Computed values

Compound	Symmetry	System	lab value	Functional	Remark	Result
tetragonal MnN	-	-	MnN (theta-MnN, tetragonally distorted NaCl type, I4/mmm): ordered moment = 3.3 μB (for Mn, 300 K, neutron powder diffraction)	DFT (LDA)	-	electronic DOS in a window of about ±0.4 eV centered on the Fermi energy 0.604 states/eV per atom; maximum site-projected spin moment 2.948 Bohr magnetons
1T-SnS$_2$	-	uniaxial [11$\bar{2}$0] strain of +1.6%, laterally clamped	-	PET-OMat-S+D3(BJ) (machine-learned potential)	-	energy relative to the unstrained structure 2.217 meV atom⁻¹; uniaxial stress σ (positive in tension) 1.877 GPa
tetragonal Al1 Se1 Zr1	P4/nmm	-	-	DFT (PBEsol)	-	enthalpy of formation -0.91 eV atom⁻¹
rhombohedral Cr4 Se5 Te3	R3	-	-	LDA+SOC	-	electronic DOS in a window of about ±0.4 eV centered on the Fermi energy 0.618 states/eV per atom; maximum site-projected spin moment 2.719 Bohr magnetons; highest atom-resolved orbital moment m$_L$ in absolute value 0.005 Bohr magnetons
chalcopyrite ZnSiP$_2$	-	-	highest zone-centre phonon = 494 cm⁻¹ (optical phonon spectroscopy)	DFT (r2SCAN)	without LO-TO splitting	maximum zone-center phonon frequency (no LO-TO splitting) 487 cm⁻¹
cubic As1 Cu3 Se4	P$\bar{4}$3m	-	-	r2SCAN-L	-	V/N 21.8 Å³/atom
trigonal Hf1 S2 Sn1 Te2	P3m1	-	-	DFT (LDA)	-	electronic DOS in a window of about ±0.2 eV centered on the Fermi energy 0.229 states/eV per atom
tetragonal F5 K2 Mo1 O1	I4mm	-	-	BEEF-vdW	doubtful	hole conductivity effective mass (directional harmonic mean) 8.778 m0
tetragonal Ca1 Sb1 Sn2	P4/mmm	-4.5% equibiaxial strain in (001)	-	DFT (r2SCAN)	-	electronic DOS in a window of about ±0.2 eV centered on the Fermi energy 0.458 states/eV per atom; mean in-plane normal stress in the tension-positive convention -2.943 GPa
tetragonal Al2 Cu1 Mo1	P4/mmm	-	-	WC	-	V/N 14.1 Å³/atom
hexagonal C1 Mo2 Sn1	P$\bar{6}$m2	-	-	PET-OMAD-S (machine-learned potential)	-	Hill shear modulus 78.69 GPa; Hill-averaged Young's modulus 208.3 GPa; C11 313.8 GPa; C12 150.6 GPa; C13 127.3 GPa; C33 333.3 GPa
orthorhombic Au3 Nb1 Se2 Te2	Cmm2	-	-	GW (G0W0 from r2SCAN)	-	calculated band gap 1.35 eV